1. Zn2SSe [P3m1], +3% biaxial strain in the (11-20) plane: PBEsol hole mass (harmonic mean over directions) 0.311 m_e, energy relative to the unstrained cell 13.76 meV/atom, mean in-plane stress, positive in tension 3.728 GPa
2. ordered Hf0.5Zr0.25Ti0.25Si [Pm]: PBE (remark: doubtful: it includes the strain energy of another functional's geometry) formation energy -0.86 eV/atom
3. β-Pb3P2O8, +1% isotropic strain within the (11-20) plane: rev-vdW-DF2 lattice constant a 5.519 Å, lattice constant c 20.46 Å, density 7.571 g/cm³, mean distance to the nearest neighbour 1.764 Å, shortest distance from Pb to its first shell of neighbours 2.383 Å, longest distance from Pb to its first shell of neighbours 2.614 Å [lab value: unstrained Pb3P2O8 (low-temperature monoclinic, C2/c): density 7.38 g/cm³ (single crystal, directly measured density)]
4. AuCu3-type YSn3 [Pm-3m]: PET-OMat-S (machine-learned potential) formation energy -0.45 eV/atom [lab value: formation enthalpy -209.2 kJ/mol (calorimetry)]
5. BaSnO2Se [P4/mmm]: PBE bulk modulus 76 GPa
6. germanium telluride, 2D sheet: LDA ionization potential 4.28 eV
7. ordered Hf0.5Zr0.5S2 [P-4m2]: LDA (remark: without LO-TO splitting) highest zone-center phonon 380 cm-1
8. PtRu [P-6m2]: r2SCAN density of states within about 0.2 eV of the Fermi level 1.327 states/eV per atom, mean Fermi velocity 3.700 10⁵ m/s
9. Cu3AgCo4 [I4/mmm], +0.8% [001] uniaxial strain: PBE theoretical band gap 0.00 eV
10. Sr2CaMoO6 [Fm-3m]: PBEsol (remark: doubtful) hole mass (harmonic mean over directions) 1.532 m_e
11. YBiO2Te [I4mm], +0.8% [100] uniaxial strain: PBE+D3(BJ) lowest optical phonon at the zone centre (negative if imaginary) 60.48 cm⁻¹, mean electronic relative permittivity 11.30
12. ordered W0.5Mo0.5Te2 [P-6m2], +3% isotropic strain within the (0001) plane: rev-vdW-DF2 strain normal to the (0001) plane -1.476 %
13. NiK2Ge2O6 [C222_1]: PBE+U lattice constant a 6.460 Å, lattice constant b 10.19 Å, lattice constant c 10.84 Å
14. Al3P2As [Cc]: PET-MAD-S 1.6 (machine-learned potential) formation energy -0.69 eV/atom
15. Al2NiCo [P4/mmm], +2.4% isotropic strain within the (100) plane: EAM (force field) volume 11.8 Å³/atom
16. Au6Cs4S5 [P31m], ε = -1.5% along [11-20], all other strain components zero: PET-OMat-S+D3(BJ) (machine-learned potential) energy relative to the unstrained cell 0.470 meV/atom, uniaxial stress, positive in tension -0.353 GPa
17. BiFeO3 [R3c], +1.5% biaxial strain in the (0001) plane, other dimensions held: LDA+U (remark: not the ground state) magnetic moment 1.00 μB/atom [lab value: BiFeO3 (perovskite): saturation moment per atom 0.01 μB (in a saturating field, 5 K, weak ferromagnetism of canted antiferromagnet, epitaxial film, SQUID magnetometry)]
18. indium monoselenide, 2D sheet: PBEsol lowest optical phonon at the zone centre (negative if imaginary) 36.55 cm⁻¹
19. ordered Ba0.5Sr0.5RuO3 [Amm2]: MACE-MPA-0 (machine-learned potential) shear modulus (Hill average) 63.91 GPa, Young's modulus (Hill average) 167.1 GPa, Poisson's ratio (Hill average) 0.307, longitudinal speed of sound in a polycrystal 5.903 km/s, transverse speed of sound in a polycrystal 3.115 km/s, elastic Debye temperature 438.9 K
20. Mn2Sc2N3Cl3 [P-6m2]: PET-OMat-S (machine-learned potential) volume 16.3 Å³/atom
21. nickel: PBE bulk modulus 197 GPa [lab value: bulk modulus 186 GPa (fcc)]
22. Heusler Co2MnGa [Fm-3m], +1.5% uniaxial strain along [110]: PBE volume 11.7 Å³/atom
23. ordered Sc0.8In0.2N [I4/mmm], +3% [110] uniaxial strain: PET-OMat-S+D3(BJ) (machine-learned potential) energy relative to the unstrained cell 9.492 meV/atom, uniaxial stress, positive in tension 8.354 GPa
24. CrPtO2 [C2/m], +3% [001] uniaxial strain: SevenNet-l3i5 (machine-learned potential) (remark: doubtful) energy relative to the unstrained cell 8.366 meV/atom, uniaxial stress, positive in tension 8.365 GPa
25. cubic lead hafnate: PBEsol (remark: doubtful) hole mass (harmonic mean over directions) 0.468 m_e
26. SiPN3 [Amm2]: PBE0@PBE theoretical band gap 3.36 eV
27. Nb2VHfN4 [P2/m], +1.6% isotropic strain within the (100) plane: PBE density of states within about 0.2 eV of the Fermi level 0.556 states/eV per atom, energy relative to the unstrained cell 6.993 meV/atom, mean in-plane stress, positive in tension 6.696 GPa
28. GeHf5N8 [I-4], -0.75% isotropic strain within the (001) plane: PBE strain normal to the (001) plane 1.488 %
29. Pt3GeSi [Cmcm], -2% isotropic strain within the (001) plane: r2SCAN mean in-plane stress, positive in tension -3.956 GPa
30. GeSi5 [Pmma]: GFN1-xTB (tight binding) (remark: without LO-TO splitting) highest zone-center phonon 441 cm-1
31. Cr2MoSi6 [C222]: PBEsol lattice constant a 4.472 Å, lattice constant b 7.702 Å, lattice constant c 6.406 Å, density 5.547 g/cm³, mean distance to the nearest neighbour 2.467 Å, shortest distance from Cr to its first shell of neighbours 2.446 Å
32. ordered AlP0.5Sb0.5 [R3m], +1.6% isotropic strain within the (0001) plane: PBEsol lattice constant a 4.172 Å, lattice constant c 20.07 Å, density 3.403 g/cm³, mean distance to the nearest neighbour 2.463 Å, shortest distance from P to its first shell of neighbours 2.373 Å, longest distance from P to its first shell of neighbours 2.495 Å